First-principles data

Compound & Space group & System & Functional & Remark & Result & observed \\
\hline
Sc8C5 & R-3m & - & r2SCAN+rVV10 & the magnetic order is undecided & magnetic moment per atom 0.2 Bohr magnetons per atom & - \\
BiVO4 & Pbcn & - & r2SCAN meta-GGA & - & volume per atom 13 Å³ per atom & volume 13.46 Å³/atom (diffraction) \\
Sc$_8$OsV$_7$O$_{32}$ & C2, #5 & - & r2SCAN meta-GGA & - & magnetic moment per atom 0.0 Bohr magnetons per atom & - \\
ZrMoP (20$\bar{2}$1) & P$\bar{6}$2m, #189 & - & r2SCAN meta-GGA & - & surface energy per unit area 2.4 J/m^2 & - \\
Ti$_2$GaN (10$\bar{1}$2) & P6$_3$/mmc, #194 & - & r2SCAN+rVV10 & - & E$_{vac}$ − E$_F$ 3.6 eV & - \\
TmMnGe & Pnma & - & r2SCAN meta-GGA & 4f moments left out & magnetic moment per atom 0.0 Bohr magnetons per atom & - \\
Ba$_3$(PSe$_4$)(PO$_4$) & P$\bar{1}$, #2 & - & r2SCAN meta-GGA & - & electronic contribution to the dielectric constant from r2SCAN 4.38 & - \\
luzonite-type In$_3$GaAs$_4$ (310) & P$\bar{4}$3m, #215 & - & r2SCAN meta-GGA & - & surface energy per unit area 0.8 J/m^2 & - \\
CuHg$_2$InSe$_4$ (110) & I$\bar{4}$2m, #121 & - & r2SCAN+rVV10 & - & surface energy per unit area 0.4 J/m^2 & - \\
Hf$_2$Rh$_3$In$_2$ (01$\bar{1}$5) & R3m, #160 & - & r2SCAN meta-GGA & - & surface energy per unit area 1.7 J/m^2 & - \\
CuNi$_7$S$_{16}$ & P$\bar{1}$, #2 & - & HSE06 hybrid DFT & the magnetic order is undecided & highest magnetic moment on any atom 1.52 μB; magnetisation μ$_{0M}$ 0.03 T & - \\
Al$_7$CrRu$_8$O$_{32}$ & P$\bar{1}$, #2 & - & r2SCAN meta-GGA & - & ΔH$_f$ -1.9 eV/atom & - \\
CrVO4-type titanium(III) phosphate & - & - & r2SCAN+U & - & shear modulus 66 GPa; Young's modulus E 165 GPa & - \\
HfTi$_4$N$_4$ & Cm, #8 & - & r2SCAN+rVV10 & - & volume per atom 11 Å³ per atom & - \\
Sr$_3$Al$_2$P$_4$ & C2/c, #15 & - & r2SCAN meta-GGA & - & ΔH$_f$ -1.2 eV/atom & - \\
ZrRuAs & P$\bar{6}$2m, #189 & - & r2SCAN meta-GGA & - & volume per atom 16 Å³ per atom & - \\
SrCrF$_4$ & I4/mcm, #140 & metal: Sr, role: anode & r2SCAN+U & - & V$_{avg}$ (vs. Sr, lower cutoff 0.05 V) 2.27 V; Sr storage capacity down to 0.05 V 249 mAh/g; ΔV/V$_0$ after Sr uptake to a lower cutoff of 0.05 V 25 % & - \\
Mg$_2$ZnO$_3$ & P$\bar{3}$m1, #164 & - & DD-r2SCANH with spin-orbit coupling & - & theoretical bandgap energy 6.6 eV & - \\
PbSb$_4$Te$_7$ & P$\bar{3}$m1, #164 & - & vdW-DF3-opt2 & - & theoretical bandgap energy 0.1 eV & - \\
Ta$_2$Cr$_2$C$_3$ (10$\bar{1}$4) & R$\bar{3}$m, #166 & - & r2SCAN meta-GGA & - & surface energy per unit area 2.1 J/m^2 & - \\
AgInTeSe (012) & I2$_1$2$_1$2$_1$, #24 & - & r2SCAN meta-GGA & on (012), C next to In, H to In and Se & dissociation barrier of adsorbed CH$_4$ (r2SCAN) 2.00 eV; activation barrier E$_a$ for dissociative adsorption of CH$_4$(g) calculated with the r2SCAN functional 1.912 eV; r²SCAN transition state energy for dissociative chemisorption of CH$_4$ 1.91 eV & - \\
V$_5$Ge & P$\bar{3}$c1, #165 & - & r2SCAN meta-GGA & - & magnetic moment per atom 0.0 Bohr magnetons per atom & - \\
Ca$_2$Ge$_3$O$_8$ & C2/m, #12 & - & HSE06 hybrid DFT & - & volume per atom 12 Å³ per atom & - \\
AuInTe$_2$ & I$\bar{4}$2m, #121 & - & r2SCAN meta-GGA & - & shear modulus 8 GPa; Young's modulus E 21 GPa & - \\